Formula & Symmetry & Case & Method & Average volume per atom [Å³ per atom] & experiment \\
\hline
VW$_4$C$_5$ & P$\bar{6}$m2 & - & DFT (PBEsol) & 10.1 & - \\
YNbCS & R3m & at 6 GPa & DFT (r2SCAN) & 15.3 & - \\
InGaO$_3$ & Cm & +0.8% uniaxial strain along [001] & DFT (r2SCAN) & 11.9 & unstrained InGaO3 (P63/mmc): volume 11.42 Å³/atom (diffraction) \\
GaAlNAs & R3m & - & DFT (PBE) & 17.1 & - \\